Computed values

Compound & Space group & System & Method & Remark & Formation enthalpy [eV atom⁻¹] & measured \\
\hline
BaCa$_{3}$P$_{4}$As$_{4}$ & Cm & - & MACE-MPA-0 (machine-learned potential) & - & -0.7 & - \\
BaZrO$_{3}$ & R$\bar{3}$c & - & GGA-PBEsol & - & -3.4 & BaZrO3 (cubic perovskite, Pm-3m): formation enthalpy = -1780 kJ/mol (powder, 298.15 K, emf third-law analysis combined with binary oxide data) \\
CePdAs & P6$_{3}$/mmc & - & LDA & - & -1.1 & - \\
In$_{3}$Ga$_{3}$Sb$_{4}$As$_{2}$ & P3m1 & - & GGA-PBEsol & - & -0.1 & - \\
HfSi$_{5}$Mo$_{2}$Ru$_{4}$ & I4/mmm & - & r²SCAN+SOC & - & -0.5 & - \\
AgAl$_{7}$ & Pmmm & - & PET-OMAD-S (machine-learned potential) & - & 0.0 & - \\
Ti$_{2}$MoZn$_{3}$ & P4/mmm & - & SevenNet-0 (machine-learned potential) & - & -0.1 & - \\
MgCd$_{2}$Zn$_{2}$O$_{5}$ & R3m & - & LDA & doubtful: it includes the strain energy of another functional's geometry & -1.6 & - \\
CsBeBr$_{2}$Cl & Cmc2$_{1}$ & - & GGA-PBEsol & - & -1.6 & - \\
Sr$_{3}$SSe$_{2}$ & Immm & - & TM & - & -2.2 & - \\
Mg$_{2}$Pd$_{2}$Sn & Immm & - & GGA-PBEsol & - & -0.6 & - \\
kesterite Ag$_{2}$ZnSiS$_{4}$ & - & - & PET-MAD-S 1.6 (machine-learned potential) & - & -0.6 & - \\
Sc$_{4}$ZrO$_{4}$ & I4/m & - & HSE06 & doubtful: it includes the strain energy of another functional's geometry & -2.6 & - \\
LaYH$_{4}$ & P4/mmm & 1 + 1 superlattice & vdW-DF-C09 & - & -0.8 & - \\
K$_{4}$SiGeAs$_{4}$ & I222 & - & PBEsol+D3(BJ) & - & -0.4 & - \\
cubic Zn$_2$AgLi & Fm-3m, No. 225 & - & PET-OMAD-S (machine-learned potential) & - & -0.2 & - \\
ZrTiGeS$_{6}$ & P3m1 & - & r²SCAN+D3(BJ) & - & -1.2 & - \\
Nb$_{3}$VNi$_{8}$ & Immm & - & GGA-PBEsol & doubtful: it relaxed to a cell whose proportions differ from the given one's by over 8% & -0.2 & - \\
CsVCl$_{6}$ & R$\bar{3}$ & - & LDA & - & -1.6 & - \\
Co4Ti3Fe & Im-3m & - & optB88-vdW & doubtful: it includes the strain energy of another functional's geometry & -0.3 & - \\
RhCdIn & Imma & - & MACE-MPA-0 (machine-learned potential) & - & -0.3 & - \\
ScPdGaAl$_{4}$ & P4/mmm & - & revTPSS & - & -0.5 & - \\
La6AlInC2 & Fm-3m & - & LDA & - & -0.2 & - \\
Au$_{2}$AlGaSSe$_{3}$ & P1 & - & GGA-PBEsol & - & -0.4 & - \\